First-principles data

Compound; Symmetry; System; Method; Result; expt.
cubic thallium hexachlorostannate (Tl2SnCl6); Fm-3m, #225; -; PBEsol; "cell length a 9.865 Å; crystal density 5.120 g cm⁻³; average distance from each atom to its closest neighbor 2.672 Å; average distance between Tl and its 12 nearest neighbours 3.488 Å"; a = 9.97 Å (K2PtCl6 type)
orthorhombic HfCoSi (hafnium cobalt silicide); Imm2, #44; biaxially strained by -0.75% in the ordered crystal's own (110) plane; PBEsol; "cell length a 4.013 Å; lattice parameter b 4.078 Å; cell parameter along the c axis 5.675 Å"; -
β-BaFe2S4; I4/m, #87; -; PBE; "cell length a 7.725 Å; cell parameter along the c axis 5.185 Å"; a = 7.678, c = 5.292 Å (β)
orthorhombic As1 Ga1 In2 Sb2; Imm2, #44; -; r2SCAN; "cell length a 4.008 Å; lattice parameter b 5.828 Å; cell parameter along the c axis 12.83 Å; crystal density 6.848 g cm⁻³; average distance from each atom to its closest neighbor 2.828 Å; shortest nearest-neighbor distance 2.668 Å"; -
trigonal Al3 As4 Ga3 P2; P3m1, #156; In_{Ga} (site 1 of 3), on 1 of 9 sublattice sites; PBEsol; "cell length a 3.963 Å; cell parameter along the c axis 19.58 Å; mean distance between the dopant and its 4 nearest neighbours 2.566 Å; relative change in volume per atom 1.252 %"; -
Fe2AsI; P4mm; Sn substituting for As, 25% Sn; rev-vdW-DF2; "cell length a 3.584 Å; cell parameter along the c axis 6.281 Å; mean distance between the dopant and its 4 nearest neighbours 2.636 Å; relative change in volume per atom 2.156 %"; -
Ti2AlC MAX phase; P63/mmc, #194; P_{C}, on 1 of 8 sublattice sites; PBEsol; "cell length a 3.077 Å; cell parameter along the c axis 13.65 Å; mean distance between the dopant and its 6 nearest neighbours 2.265 Å; relative change in volume per atom 2.657 %"; -
NiS2O8; R3; Cl substituting for O (site 4 of 8), 1 in 24; PBEsol; "cell length a 8.161 Å; cell parameter along the c axis 22.31 Å; mean separation between the doped site and its nearest neighbour (NN) 2.016 Å; relative change in volume per atom 5.336 %"; -
Zr2InC MAX phase; -; -; r2SCAN; "cell length a 3.363 Å; cell parameter along the c axis 15.04 Å"; a = 3.34, c = 14.91 Å (MAX phase)
InGaAsSb; Pm; -; PBEsol; "cell length a 7.473 Å; lattice parameter b 4.316 Å; cell parameter along the c axis 10.57 Å; crystal density 5.570 g cm⁻³; average distance from each atom to its closest neighbor 2.558 Å; β angle of the conventional unit cell 90.01 degrees"; -
wurtzite aluminum antimonide; -; Ge_{Al}, 25% Ge-doped; PBE; "cell length a 4.477 Å; cell parameter along the c axis 7.101 Å; mean distance between the dopant and its 4 nearest neighbours 2.713 Å; relative change in volume per atom 1.885 %"; -
Ca3PCl3; Pm-3m; C substituting for P, 1 in 4; PBE; "cell length a 5.655 Å; mean distance between the dopant and its 6 nearest neighbours 2.686 Å; relative change in volume per atom -3.045 %"; -
Pt2Al3; P-3m1; -; PBEsol; "cell length a 4.202 Å; cell parameter along the c axis 5.187 Å"; a = 4.207, c = 5.173 Å (Ni2Al3 type, powder XRD with LaB6 standard)
ilmenite-type ZnSnO3; R-3; Ga substituting for Zn, 1 in 8; PBEsol; "cell length a 5.329 Å; cell parameter along the c axis 14.03 Å; mean distance between the dopant and its 6 nearest neighbours 2.060 Å; relative change in volume per atom 0.460 %"; -
monoclinic ordered Si0.5Ge0.5; Pm, #6; -; PBE; "cell length a 6.866 Å; lattice parameter b 3.972 Å; cell parameter along the c axis 6.866 Å"; -
orthorhombic Al1 As1 Bi1 Ga1; I212121, #24; Si_{Ga}, 25% Si-doped, +2% (001) epitaxial strain ({001} in tetragonal indexing); PBEsol; "cell length a 6.132 Å; lattice parameter b 6.136 Å; cell parameter along the c axis 11.58 Å; mean distance between the dopant and its 4 nearest neighbours 2.575 Å; relative change in volume per atom -0.658 %"; -